According to GGA-PBEsol, ScLuO3 in R-3c (remark: doubtful) has a cell parameter along the c axis of 14.29 angstrom.
According to r²SCAN, BST50 in P4/mmm (+1.2% uniaxial strain along [100]) has a cell parameter along the c axis of 3.934 angstrom, a calculated density of 5.572 g/cm³, a mean NN distance of 2.138 angstrom, a shortest Ba–neighbor distance in the first coordination shell of 2.789 angstrom, a longest center-to-vertex distance in the Ba coordination polyhedron of 2.829 angstrom and an avg. transverse strain εT of -0.265 %.
At the PBE+D3(BJ) level, In2SeS in P-6m2 (-1% uniaxial strain along [11-20]) shows a cell parameter along the c axis of 16.52 angstrom, a calculated density of 5.091 g/cm³, a mean NN distance of 2.593 angstrom, a shortest S–neighbor distance in the first coordination shell of 2.548 angstrom, a longest center-to-vertex distance in the S coordination polyhedron of 2.553 angstrom and an avg. transverse strain εT of 0.262 %.
At the GGA-PBEsol level, ScZnInO4 in R3m (-0.8% uniaxial strain along [11-20]) shows a cell parameter along the c axis of 26.42 angstrom, a calculated density of 5.483 g/cm³, a mean NN distance of 2.023 angstrom, a shortest In–neighbor distance in the first coordination shell of 2.199 angstrom, a longest center-to-vertex distance in the In coordination polyhedron of 2.240 angstrom and an avg. transverse strain εT of 0.298 %.
According to r²SCAN, L1₀-ordered AgAu (+1% uniaxial strain along [100]) has a cell parameter along the c axis of 4.152 angstrom, a calculated density of 14.53 g/cm³, a mean NN distance of 2.881 angstrom, a shortest Ag–neighbor distance in the first coordination shell of 2.881 angstrom, a longest center-to-vertex distance in the Ag coordination polyhedron of 2.917 angstrom and an avg. transverse strain εT of -0.418 %.
At the rev-vdW-DF2 level, NiBN2 in P-6m2 (remark: doubtful) shows a cell parameter along the c axis of 6.459 angstrom.
At the rev-vdW-DF2 level, BAs in P63/mmc (+1.5% uniaxial strain along [11-20]) (remark: doubtful) shows a cell parameter along the c axis of 7.428 angstrom.
According to GGA-PBEsol, Ba4ZrTiSn2O12 in I4/mmm (+1% biaxial strain in the (100) plane) has a cell parameter along the c axis of 16.56 angstrom, a calculated density of 6.599 g/cm³, a mean NN distance of 2.209 angstrom, a shortest Ti–neighbor distance in the first coordination shell of 2.000 angstrom, a longest center-to-vertex distance in the Ti coordination polyhedron of 2.002 angstrom and an out-of-plane strain normal to (100) of -0.626 %.
At the GGA-PBE level, SnIn2GeO6 in P-6m2 (at 16 GPa) (remark: doubtful) shows a cell parameter along the c axis of 12.04 angstrom.
At the rev-vdW-DF2 level, B2NP in P-6m2 (remark: doubtful) shows a cell parameter along the c axis of 6.671 angstrom.
At the r²SCAN level, Mg4Zn3O7 in R-3m (+1.5% uniaxial strain along [1-100]) shows a cell parameter along the c axis of 51.20 angstrom, a calculated density of 5.034 g/cm³, a mean NN distance of 2.108 angstrom, a shortest Zn–neighbor distance in the first coordination shell of 2.124 angstrom, a longest center-to-vertex distance in the Zn coordination polyhedron of 2.171 angstrom and an avg. transverse strain εT of -0.343 %.
At the GGA-PBEsol level, YScN2 in P4/mmm (-3% uniaxial strain along [100]) shows a cell parameter along the c axis of 4.699 angstrom, a calculated density of 5.328 g/cm³, a mean NN distance of 2.318 angstrom, a shortest N–neighbor distance in the first coordination shell of 2.318 angstrom, a longest center-to-vertex distance in the N coordination polyhedron of 2.350 angstrom and an avg. transverse strain εT of 0.619 %.
At the PBE+D3(BJ) level, CdCl2 in R-3m (+1% uniaxial strain along [11-20]) shows a cell parameter along the c axis of 17.41 angstrom, a calculated density of 4.044 g/cm³, a mean NN distance of 2.647 angstrom, a shortest Cl–neighbor distance in the first coordination shell of 2.647 angstrom, a longest center-to-vertex distance in the Cl coordination polyhedron of 2.663 angstrom and an avg. transverse strain εT of -0.336 %. Experimentally, unstrained CdCl2 (R-3m) has a = 3.846, c = 17.479 Å. Experimentally, unstrained CdCl2 (hexagonal, R-3m) has a density of 4.047 g/cm³ (298 K).
According to PBE+D3(BJ), I-AuBr in I41/amd (+3% biaxial strain in the (001) plane) (remark: doubtful) has a cell parameter along the c axis of 8.949 angstrom, a mean NN distance of 2.451 angstrom, a shortest Au–neighbor distance in the first coordination shell of 2.451 angstrom and a longest center-to-vertex distance in the Au coordination polyhedron of 2.451 angstrom. Experiment gives unstrained AuBr (I41/amd) a = 6.94, c = 9.252 Å (diffraction).
At the GGA-PBEsol level, Y3AlO6 in R3 (-3.6% uniaxial strain along [11-20]) shows a cell parameter along the c axis of 14.35 angstrom, a calculated density of 5.228 g/cm³, a mean NN distance of 2.017 angstrom, a shortest Y–neighbor distance in the first coordination shell of 2.144 angstrom, a longest center-to-vertex distance in the Y coordination polyhedron of 2.406 angstrom and an avg. transverse strain εT of 1.423 %.
According to GGA-PBEsol, Fe6PtNi in P4/mmm (remark: doubtful) has a cell parameter along the c axis of 6.275 angstrom.
At the GGA-PBE level, SiSbAsO7 in P63 (+2.4% biaxial strain in the (11-20) plane) shows a cell parameter along the c axis of 13.48 angstrom, a calculated density of 3.754 g/cm³, a mean NN distance of 1.768 angstrom, a shortest Si–neighbor distance in the first coordination shell of 1.780 angstrom, a longest center-to-vertex distance in the Si coordination polyhedron of 1.852 angstrom and an out-of-plane strain normal to (11-20) of -1.231 %.
According to PBE+D3(BJ), α-tin monoxide in P4/nmm (-1.6% biaxial strain in the (100) plane) has a cell parameter along the c axis of 4.672 angstrom, a calculated density of 6.501 g/cm³, a mean NN distance of 2.231 angstrom, a shortest O–neighbor distance in the first coordination shell of 2.231 angstrom, a longest center-to-vertex distance in the O coordination polyhedron of 2.253 angstrom and an out-of-plane strain normal to (100) of 1.617 %. In experiments on unstrained SnO (P4/nmm), the density is 6.45 g/cm³ (given as specific gravity). In experiments on unstrained SnO (tetragonal, P4/nmm), a = 3.8, c = 4.84 Å.
At the GGA-PBEsol level, Mn2SSe in P3m1 (+0.8% biaxial strain in the (10-10) plane) (remark: not the ground state) shows a cell parameter along the c axis of 6.589 angstrom, a calculated density of 3.977 g/cm³, a mean NN distance of 2.431 angstrom, a shortest Mn–neighbor distance in the first coordination shell of 2.399 angstrom, a longest center-to-vertex distance in the Mn coordination polyhedron of 2.548 angstrom and an out-of-plane strain normal to (10-10) of -0.935 %.
According to GGA-PBEsol, GeSi3C3Sn in P3m1 (-1% uniaxial strain along [1-100]) (remark: doubtful) has a cell parameter along the c axis of 11.48 angstrom, a shortest Ge–neighbor distance in the first coordination shell of 2.285 angstrom and a longest center-to-vertex distance in the Ge coordination polyhedron of 2.289 angstrom.
According to GGA-PBEsol, hexagonal lanthanum oxysulfide (+1.2% biaxial strain in the (10-10) plane) has a cell parameter along the c axis of 6.954 angstrom, a calculated density of 5.838 g/cm³, a mean NN distance of 2.519 angstrom, a shortest S–neighbor distance in the first coordination shell of 3.013 angstrom, a longest center-to-vertex distance in the S coordination polyhedron of 3.040 angstrom and an out-of-plane strain normal to (10-10) of -1.062 %. As measured, unstrained La2O2S (P-3m1) has c = 6.947 Å (powder XRD) and a density of 5.87 g/cm³ (293 K).
At the r²SCAN level, LiAsF6 in R-3 (-0.8% biaxial strain in the (0001) plane) shows a cell parameter along the c axis of 13.09 angstrom, a mean NN distance of 1.775 angstrom, a shortest As–neighbor distance in the first coordination shell of 1.743 angstrom, a longest center-to-vertex distance in the As coordination polyhedron of 1.743 angstrom and an out-of-plane strain normal to (0001) of 0.389 %. As measured, unstrained LiAsF6 (R-3) has a = 5.016, c = 13.028 Å (powder XRD).
According to LDA, IrCo in R-3m (+2.4% uniaxial strain along [11-20]) has a cell parameter along the c axis of 12.27 angstrom, a calculated density of 16.98 g/cm³, a mean NN distance of 2.546 angstrom, a shortest Ir–neighbor distance in the first coordination shell of 2.546 angstrom, a longest center-to-vertex distance in the Ir coordination polyhedron of 2.675 angstrom and an avg. transverse strain εT of -0.573 %.
At the GGA-PBE level, magnesium ferrite in Cmcm (remark: doubtful) shows a cell parameter along the c axis of 9.840 angstrom.